First-principles data

tungsten carbide [P6<sub>3</sub>mc] was studied in rev-vdW-DF2, where its mean atomic volume equals 12.5 Å³/atom. In the lab, WC (P-6m2) shows a volume of 10.38 Å³/atom (diffraction).
HfNb<sub>3</sub>N<sub>4</sub> [Imm2] (+2% biaxial strain parallel to (100)) was studied in PBE, where its mean atomic volume equals 11.2 Å³/atom.
Within PBE, KZn2 [Fd-3m] is found to have a mean atomic volume of 25.0 Å³/atom.
ScOH [Fddd] (at 9 GPa) was studied in PBE, where its mean atomic volume equals 10.6 Å³/atom.
Cs2SnI6 [Fm-3m] was studied in PBE, where its mean atomic volume equals 48.6 Å³/atom. Experimentally, Cs2SnI6 (Fm-3m) has a volume of 43.67 Å³/atom (293 K, diffraction).
Within PBE, ZrMnAs [Pnma] is found to have a mean atomic volume of 16.1 Å³/atom.
CuAu-ordered GaAs<sub>0.5</sub>Sb<sub>0.5</sub> [P-4m2] was studied in PBE, where its mean atomic volume equals 26.8 Å³/atom.
Hf<sub>3</sub>Ge<sub>2</sub> [P4/mbm] (-3% biaxial strain parallel to (110)) was studied in CHGNet 0.3.0 (machine-learned potential), where its mean atomic volume equals 18.6 Å³/atom.
Ga<sub>2</sub>PBr [R3m] was studied in PET-OMAD-S+D3(BJ) (machine-learned potential), where its mean atomic volume equals 24.2 Å³/atom.
Within LAK, Pb3GeSn2 [Cm] is found to have a mean atomic volume of 39.5 Å³/atom.
Li<sub>2</sub>TaNbO<sub>6</sub> [R3] was studied in RPBE, where its mean atomic volume equals 11.9 Å³/atom.
Within PBEsol, Ta<sub>2</sub>NbC<sub>3</sub> [Immm] (-2.4% axial strain in the [100] direction) is found to have a mean atomic volume of 10.8 Å³/atom.
Within PBEsol, TiSiO4 [P321] is found to have a mean atomic volume of 19.0 Å³/atom.
Within vdW-DF-C09, SnZnO<sub>2</sub> [P4mm] is found to have a mean atomic volume of 15.7 Å³/atom.
Within PBE, MoWCr<sub>2</sub>N<sub>2</sub> [P4mm] is found to have a mean atomic volume of 10.8 Å³/atom.
Pb<sub>2</sub>NbTiO<sub>6</sub> [P4mm] was studied in PBEsol, where its mean atomic volume equals 12.6 Å³/atom.
Within GFN1-xTB (tight binding), ordered Ge<sub>0.9</sub>Si<sub>0.1</sub> [R3m] is found to have a mean atomic volume of 24.1 Å³/atom.
PtCoO<sub>2</sub> delafossite (-1.5% axial strain in the [11-20] direction) was studied in PBEsol, where its mean atomic volume equals 10.0 Å³/atom.
AlB3N4 [P-4m2] was studied in PBE, where its mean atomic volume equals 7.0 Å³/atom.
BaSrZr<sub>2</sub>O<sub>6</sub> [Amm2] was studied in rigid-ion Morse (force field) (remark: doubtful), where its mean atomic volume equals 14.6 Å³/atom.
Within r²SCAN+rVV10, PbCdS<sub>2</sub> [Cm] (at 1 GPa) is found to have a mean atomic volume of 23.2 Å³/atom.
Ti<sub>3</sub>C<sub>2</sub>Ge [P6<sub>3</sub>/mmc] was studied in PBEsol, where its mean atomic volume equals 12.0 Å³/atom.
Within rigid-ion Morse (force field), orthorhombic perovskite barium titanium oxide (+0.75% axial strain in the [001] direction) (remark: doubtful) is found to have a mean atomic volume of 12.9 Å³/atom. In the lab, unstrained BaTiO3 (Amm2) shows a volume of 12.87 Å³/atom (diffraction).
Within r2SCAN, TaNbP2 [Imm2] is found to have a mean atomic volume of 15.8 Å³/atom.